First-principles data

r2SCAN+U run on beta-MnO2 (P42/mnm, no. 136) finished: maximum on-site magnetic moment = 2.52 μ_B, μ0M = 0.00 T, magnetic energy difference ΔE = E_other − EFM (lowest-energy other order) = -31 meV per magnetic atom [observed: ordered moment = 2.34 μB (for Mn)]
r2SCAN+U run on TlCrF4 (C2/c) finished: maximum on-site magnetic moment = 2.37 μ_B, μ0M = 0.00 T, magnetic energy difference ΔE = E_other − EFM (lowest-energy other order) = -5 meV per magnetic atom
r2SCAN+rVV10 run on hexagonal HgTiI3 (P-6c2, no. 188) finished: maximum on-site magnetic moment = 0.77 μ_B, μ0M = 0.00 T
r2SCAN+U run on tetragonal Mg4Ni2TiO8 (I4/mmm, no. 139) finished: maximum on-site magnetic moment = 1.66 μ_B, μ0M = 0.00 T, magnetic energy difference ΔE = E_other − EFM (lowest-energy other order) = -118 meV per magnetic atom
r2SCAN run on LaAcNiO4 (I4mm) finished: maximum on-site magnetic moment = 1.51 μ_B, μ0M = 0.00 T, magnetic energy difference ΔE = E_other − EFM (lowest-energy other order) = -179 meV per magnetic atom
PBE run on tetragonal BaCe3O4Cl4 (P4mm, no. 99) finished: maximum on-site magnetic moment = 0.67 μ_B, μ0M = 0.00 T, magnitude of the spin polarisation of the Fermi-level density of states = 0.0 %, magnetic energy difference ΔE = E_other − EFM (lowest-energy other order) = -12 meV per magnetic atom
HSE06 run on triclinic VBr3 (P-1, no. 2) finished: maximum on-site magnetic moment = 1.84 μ_B, μ0M = 0.18 T
PBE run on Fe2Se3 (Pmmn) finished: maximum on-site magnetic moment = 2.54 μ_B, μ0M = 0.00 T, magnitude of the spin polarisation of the Fermi-level density of states = 0.0 %, magnetic energy difference ΔE = E_other − EFM (lowest-energy other order) = -185 meV per magnetic atom
r2SCAN run on cubic LaMgNi4H7 (F-43m, no. 216) (remark: the magnetic order is undecided) finished: maximum on-site magnetic moment = 0.30 μ_B, μ0M = 0.00 T, magnitude of the spin polarisation of the Fermi-level density of states = 0.0 %, magnetic energy difference ΔE = E_other − EFM (lowest-energy other order) = -1 meV per magnetic atom
r2SCAN run on monoclinic Cs2Li3CrTe4 (P21/m, no. 11) finished: maximum on-site magnetic moment = 3.28 μ_B, μ0M = 0.11 T, magnetic energy difference ΔE = E_other − EFM (lowest-energy other order) = 0.0 meV per magnetic atom
r2SCAN run on monoclinic CrSeO4 (Pm, no. 6) finished: maximum on-site magnetic moment = 2.34 μ_B, μ0M = 0.00 T, magnetic energy difference ΔE = E_other − EFM (lowest-energy other order) = -4 meV per magnetic atom
r2SCAN+U+rVV10 run on Rb3Fe2Cl8 (Amm2) (remark: the magnetic order is undecided) finished: maximum on-site magnetic moment = 3.99 μ_B, μ0M = 0.03 T, magnetic energy difference ΔE = E_other − EFM (lowest-energy other order) = -118.1 meV per magnetic atom
r2SCAN+rVV10 run on monoclinic CoFeO2(OH)2 (P21/c, no. 14) finished: maximum on-site magnetic moment = 3.77 μ_B, μ0M = 0.00 T, magnetic energy difference ΔE = E_other − EFM (lowest-energy other order) = -178 meV per magnetic atom
r2SCAN run on tetragonal Cs2UOCl4 (P4/mmm, no. 123) finished: maximum on-site magnetic moment = 1.60 μ_B, μ0M = 0.00 T
r2SCAN+rVV10 run on Fe(TeO3)F (P21/c) finished: maximum on-site magnetic moment = 3.88 μ_B, μ0M = 0.00 T, magnetic energy difference ΔE = E_other − EFM (lowest-energy other order) = -35 meV per magnetic atom
r2SCAN run on Ti6PtZnN2 (Fm-3m) finished: maximum on-site magnetic moment = 0.10 μ_B, μ0M = 0.08 T, magnitude of the spin polarisation of the Fermi-level density of states = 43 %, magnetic energy difference ΔE = E_other − EFM (lowest-energy other order) = 1 meV per magnetic atom
r2SCAN+rVV10 run on orthorhombic RuSe2O6 (Imm2, no. 44) finished: maximum on-site magnetic moment = 0.59 μ_B, μ0M = 0.00 T, magnetic energy difference ΔE = E_other − EFM (lowest-energy other order) = -72.7 meV per magnetic atom
r2SCAN+U run on monoclinic Mn2Fe3F15 (C2, no. 5) finished: maximum on-site magnetic moment = 4.08 μ_B, μ0M = 0.00 T, magnetic energy difference ΔE = E_other − EFM (lowest-energy other order) = -77 meV per magnetic atom
r2SCAN+U run on Sr4MnO5 (R-3m) (remark: the magnetic order is undecided) finished: maximum on-site magnetic moment = 4.41 μ_B, μ0M = 0.37 T, magnetic energy difference ΔE = E_other − EFM (lowest-energy other order) = 0.0 meV per magnetic atom
r2SCAN+rVV10 run on tetragonal CoFe2Se4 (I-42m, no. 121) finished: maximum on-site magnetic moment = 3.48 μ_B, μ0M = 0.22 T
PBE+U run on LiFe2OF5 (Cm) finished: maximum on-site magnetic moment = 3.77 μ_B, μ0M = 0.00 T, magnetic energy difference ΔE = E_other − EFM (lowest-energy other order) = -231 meV per magnetic atom
rev-vdW-DF2 run on tetragonal Ba2Cu3O4Br2 (I4/mmm, no. 139) (remark: the magnetic order is undecided) finished: maximum on-site magnetic moment = 0.41 μ_B, μ0M = 0.04 T, magnitude of the spin polarisation of the Fermi-level density of states = 48 %, magnetic energy difference ΔE = E_other − EFM (lowest-energy other order) = 0.0 meV per magnetic atom
PBE run on LiMnCrF6 (Immm) finished: maximum on-site magnetic moment = 4.03 μ_B, μ0M = 0.70 T, magnetic energy difference ΔE = E_other − EFM (lowest-energy other order) = 6.8 meV per magnetic atom [observed: LiMnCrF6 (phase not stated): saturation moment per atom = 0.456 μB (4.2 K)]
r2SCAN+U run on monoclinic FeNbO4 (P2/c, no. 13) finished: maximum on-site magnetic moment = 3.99 μ_B, μ0M = 0.00 T, magnetic energy difference ΔE = E_other − EFM (lowest-energy other order) = -28 meV per magnetic atom